1. Ga2AlBP4 [Pm], -3% biaxial strain in the (001) plane: HSE06@PBE theoretical direct band gap 1.383 eV
2. willemite-II N4Si3 [I-43d]: PBE+D3(BJ) theoretical direct band gap 4.210 eV [experimental value: N4Si3 (c (cubic), Fd-3m): band gap = 4.8 eV]
3. Li2AgAlN2 [Pmn21], at 12 GPa: PBE0@PBE theoretical direct band gap 1.973 eV
4. AsSSbTe2, 2D sheet, in-plane strain: +1.6%, biaxial: HSE06+D3(BJ) theoretical direct band gap 1.446 eV
5. In4GaP5 [Imm2], +3% uniaxial strain along [001]: PBEsol theoretical direct band gap 0.556 eV [experimental value: unstrained Ga0.2In0.8P (alloy, F-43m): band gap = 1.54 eV (single crystal, 300 K, direct, absorption)]
6. YGa2AlO6 [Cm], on the lattice of InGa2AlO6: PBEsol theoretical direct band gap 3.236 eV
7. monoclinic O5TiW [Pm], (001)-plane biaxial strain: +2%, cell clamped out of plane: optB88-vdW theoretical direct band gap 1.533 eV
8. B1 SeSr: r2SCAN theoretical direct band gap 3.235 eV [experimental value: smallest direct gap = 4.47 eV (single crystal, optical spectra)]
9. monoclinic ordered SnS0.25Se1.75 [C2]: HSE06@PBE theoretical direct band gap 2.168 eV
10. Bi2Se2SnTe2, 2D sheet: LDA (remark: doubtful: the gap is so narrow that the bands may be crossed or inverted) theoretical direct band gap 0.392 eV
11. Cl6CoIr, 2D sheet, in-plane strain: +0.75%, biaxial: HSE03 theoretical direct band gap 2.200 eV
12. ordered W0.5Mo0.5O3, 2D sheet, in-plane strain: -1%, biaxial: HSE06 theoretical direct band gap 3.374 eV
13. SnGe4SeTe4 [Cm], -1% biaxial strain in the (010) plane: HSE06@PBE theoretical direct band gap 0.662 eV
14. orthorhombic BrFTl2 [Amm2], P = 8 GPa: AM05 theoretical direct band gap 1.668 eV
15. GaN [P63/mmc], at 1.5 GPa: r2SCAN+rVV10 theoretical direct band gap 2.028 eV [experimental value: GaN (wurtzite, P63mc) at ambient pressure: band gap = 3.4 eV (optical)]
16. SiGe7 [P3m1], -1.5% uniaxial strain along [0001]: PBE0 theoretical direct band gap 1.248 eV
17. orthorhombic Al2GaN6Sc3 [Amm2], (100)-plane biaxial strain: +2.4%, cell clamped out of plane: LDA theoretical direct band gap 1.353 eV
18. BaCdBiF [P4/nmm], -1% uniaxial strain along [001]: PBE0@PBE theoretical direct band gap 1.387 eV
19. MoSTe [Cm], +1.5% uniaxial strain along [001]: PBE+D3(BJ) theoretical direct band gap 0.966 eV
20. B1 BrRb: PBE theoretical direct band gap 4.285 eV [experimental value: band gap = 7.7 eV (single crystal)]
21. orthorhombic ordered Ga0.5Al0.5As0.5Sb0.5 [Pmm2]: PBE+D3 theoretical direct band gap 0.401 eV
22. O4Sn3Sr, 2D sheet: HSE06@PBE theoretical direct band gap 2.685 eV
23. tetragonal CaLa2S4 [I-42d], (001) in-plane biaxial strain of -1%: HSE06@PBE theoretical direct band gap 3.123 eV [experimental value: unstrained CaLa2S4 (Th3P4 type, I-43d): band gap = 2.7 eV (powder)]
24. monoclinic MgO6V2 [C2/m], P = 10 GPa: HSEsol theoretical direct band gap 4.295 eV
25. monoclinic GeO7Sc2Si [Cm]: HSE06 theoretical direct band gap 6.629 eV
26. tetragonal O5Ta2 [I4/mmm]: optB88-vdW theoretical direct band gap 1.586 eV [experimental value: O5Ta2 (Amm2): band gap = 4.0 eV (powder, diffuse reflectance)]
27. orthorhombic LaOS [Cmce]: PBEsol+D3(BJ) theoretical direct band gap 1.927 eV
28. cubic MgS [Fm-3m], in the MgSe lattice: GLLB-SC theoretical direct band gap 5.138 eV
29. CsCl-type AuCs [Pm-3m], +2.4% uniaxial deformation along [001]: LDA theoretical direct band gap 1.014 eV
30. orthorhombic BC2N [P222_1], (010)-plane biaxial strain: -2.4%, cell clamped out of plane: GW (G0W0@PBEsol) theoretical direct band gap 3.561 eV
31. rhombohedral LiNO3 [R3m]: GW (G0W0@PBE) theoretical direct band gap 6.764 eV
32. orthorhombic ordered Cd0.2Zn0.8S0.2Se0.8 [Imm2]: HSE06@PBE theoretical direct band gap 2.034 eV